Within HSE06+D3(BJ), Hg substituting for Ag in AgCN4H4 (P-1) (1 in 4) is found to have a calculated widest gap near the Fermi level of 2.440 eV and a calculated gap between filled and empty levels of 0.000 eV.
Within hybrid DFT (HSE06), a silver-on-magnesium substitution in MgPb3S4 (C2/m) (1/6 substitution) is found to have a calculated widest gap near the Fermi level of 0.512 eV and a calculated gap between filled and empty levels of 0.000 eV.
A neutral potassium self-interstitial in K3Ag3Sb2 (R-3m) (simulation box of 32 atoms) was studied in hybrid DFT (HSE06), where its calculated widest gap near the Fermi level equals 1.609 eV and its calculated gap between filled and empty levels equals 0.000 eV.
Within hybrid DFT (HSE06), BaTiS4 (C2/c) is found to have a calculated widest gap near the Fermi level of 2.313 eV and a calculated gap between filled and empty levels of 2.313 eV.
A neutral Hg vacancy (site 4 of 4) in MgHg4Zn3S8 (P3m1) (48-atom cell) was studied in DD-RSH-CAM (remark: doubtful: the run may have ended in a false, metastable or unconverged electronic or spin state), where its calculated widest gap near the Fermi level equals 1.009 eV, its calculated gap between filled and empty levels equals 0.000 eV, its net spin moment of the cell equals 0.001 μB and its largest spin moment on one atom equals 0.079 μB.
Within hybrid DFT (HSE06), Sn2TiO4 (P42/mbc) is found to have a calculated widest gap near the Fermi level of 1.960 eV and a calculated gap between filled and empty levels of 1.960 eV. Experiment gives it a band gap of 1.5 eV (powder, surface photovoltage spectroscopy).
A neutral Si vacancy in SnGe2SiSe8 (P-4) (48-atom cell) was studied in DD-r2SCANH, where its calculated widest gap near the Fermi level equals 1.742 eV and its calculated gap between filled and empty levels equals 1.742 eV.
Within hybrid DFT (HSE06), an arsenic-on-sulfur substitution in K2Na2SSe (P4mm) (1/4 substitution) is found to have a calculated widest gap near the Fermi level of 1.730 eV, a calculated gap between filled and empty levels of 0.000 eV and a net spin moment of the cell of 1 μB.
A neutral nitrogen vacancy (site 2 of 4) in InAlN2 (Pmn21) (simulation box of 32 atoms) was studied in hybrid DFT (HSE06) (remark: doubtful), where its calculated widest gap near the Fermi level equals 1.907 eV, its net spin moment of the cell equals 0.500 μB and its largest spin moment on one atom equals 0.087 μB. Measurements on Al0.5In0.5N (alloy, wurtzite, P63mc) find an optical gap of 2.56 eV (film, sputtered on sapphire, degenerate n-type 10^20-10^21 cm-3, Burstein-Moss shifted).
An antimony-on-selenium substitution in Mg3CdSe4 (P-43m) (1/16 substitution) was studied in DD-r2SCANH (remark: doubtful), where its calculated widest gap near the Fermi level equals 1.579 eV.
Within DFT (r2SCAN), a neutral phosphorus-on-arsenic antisite defect (site 2 of 4) in Al2PAs (R3m) (simulation box of 48 atoms) is found to have a calculated widest gap near the Fermi level of 1.678 eV and a calculated gap between filled and empty levels of 1.678 eV.
A bismuth-on-cadmium substitution (site 2 of 2) in BeCd3O4 (Pmn21) (1/12 substitution) was studied in hybrid DFT (HSE06), where its calculated widest gap near the Fermi level equals 1.742 eV and its calculated gap between filled and empty levels equals 0.000 eV.